Simulation summary

FeNi₂Pt (space group P4/mmm) was studied in LDA, where its V/N equals 11.6 Å3/atom. Ag₃Mg₂Ni (space group R3̄m) (on the lattice of Mg2NiCu3) was studied in PBEsol, where its electronic DOS in a window of about ±0.2 eV centered on the Fermi energy equals 0.356 states/eV per atom. Within PET-OMat-S (machine-learned potential), In2GaAsP2 (space group Cm) is found to have a V/N of 23.6 Å3/atom. NbPtRu₂ (space group P4/mmm) was studied in PBEsol, where its V/N equals 14.5 Å3/atom. Within PBEsol, CdOSrTe (space group P6₃mc) (remark: doubtful) is found to have an average high-frequency dielectric constant of 6.330 and a long-wavelength refractive index n_∞ averaged over polarisation directions of 2.516. Within rVV10, SeSnTeZn (space group Pmn2₁) is found to have a bulk modulus B_0 of 21 GPa. BiLuO₆Sr₂ (space group C2/m) was studied in SevenNet-0 (machine-learned potential) (remark: without LO-TO splitting), where its highest optical phonon frequency at Γ equals 647 cm-1. In₃NP₂ (space group P6₃mc) was studied in LDA (remark: doubtful: it includes the strain energy of another functional's geometry), where its heat of formation equals -0.05 eV atom⁻¹. Within r2SCAN, ordered Mo₀.₇₅W₀.₂₅Se₃ (space group P1̄) is found to have a heat of formation of -0.23 eV atom⁻¹. AlN (space group R3m) (at 7.5 GPa) was studied in PBEsol, where its frequency of the lowest Γ-point optical mode (negative values denote imaginary frequencies) equals 135.9 cm-1, its directionally averaged lattice thermal conductivity κ_L at 300 K equals 245.9 W/m·K, its in-plane (⊥ c) lattice thermal conductivity at 300 K equals 270.6 W/m·K and its average lattice thermal conductivity of the isotopically pure crystal at 300 K equals 246.2 W/m·K. As measured, AlN (P63mc) at ambient pressure has a thermal conductivity of 316 W/(m K) (single crystal, 295 K). As measured, AlN (wurtzite, P63mc) at ambient pressure has a thermal conductivity of 180 W/(m K) (ceramic). wurtzite InP (space group P63mc) (-0.75% uniaxial strain along [1-100]) was studied in r2SCAN, where its a equals 4.148 Å, its c-axis lattice parameter equals 6.851 Å, its crystal density equals 4.720 g/cm³, its mean nearest-neighbour (NN) spacing equals 2.548 Å, its shortest center-to-vertex distance in the In coordination polyhedron equals 2.548 Å and its maximum first-shell In–neighbour separation r_max equals 2.562 Å. When InP (P63mc) is measured, a = 4.142, c = 6.801 Å (nanostructure, X-ray diffraction). When unstrained InP (cubic, F-43m) is measured, the density is 4.81 g/cm³ (300 K). Within PET-MAD-S 1.6 (machine-learned potential), Hg2GeSiAs4 (space group I-42m) is found to have a heat of formation of 0.03 eV atom⁻¹. S₃Se₃V₂Zr (space group P3m1) was studied in r2SCAN, where its electronic DOS in a window of about ±0.2 eV centered on the Fermi energy equals 0.366 states/eV per atom, its spin polarization P close to the Fermi level equals 81.46 % and its max. atomic spin moment m_s equals 1.356 μ_B. Within PBEsol, TiTaNb2N4 (space group P4mm) (on the lattice of HfTaNb2N4) is found to have an electronic DOS in a window of about ±0.2 eV centered on the Fermi energy of 0.453 states/eV per atom. Ni₂PdSn₄ (space group R3̄m) was studied in PBEsol, where its heat of formation equals -0.35 eV atom⁻¹. ZrTaSi (space group I4/mmm) (+3% shear strain between [001] and [100]) was studied in PET-MAD-S 1.6 (machine-learned potential) (remark: without LO-TO splitting), where its highest optical phonon frequency at Γ equals 330 cm-1. Within LDA, AsGa₃P₂ (space group Pmn2₁) (remark: doubtful: the result may owe much to the strain of another method's geometry) is found to have a calculated band gap E_g of 1.08 eV. ordered GaP₀.₈Sb₀.₂ (space group Cm) was studied in RS-DDH, where its calculated E_g^dir equals 1.416 eV. Within SevenNet-0 (machine-learned potential), BaGaSr₂ (space group P4mm) is found to have a C44 of 7.65 GPa, a ν (Hill average) of 0.317, a polycrystalline P-wave velocity of 2.786 km/s, a S-wave velocity of the polycrystalline material of 1.442 km/s and a θ_D from the mean sound velocity of 136.6 K. Within mBEEF, MgTe (space group R3m) is found to have a V/N of 33.7 Å3/atom. Measurements on MgTe (P63mc) find a volume of 32.42 Å³/atom (diffraction). HgZnTe2 (space group Cm) was studied in Stillinger-Weber (force field), where its V/N equals 30.9 Å3/atom. GeMgSe₃ (space group R3̄) was studied in BLYP, where its heat of formation equals -0.48 eV atom⁻¹. CsO₂Sc (space group P4/nmm) was studied in LAK, where its heat of formation equals -2.95 eV atom⁻¹. ZB gallium arsenide (+2.25% shear strain between [110] and [001]) was studied in PBEsol, where its E_strain equals 1.976 meV per atom and its σ_shear equals 1.231 GPa.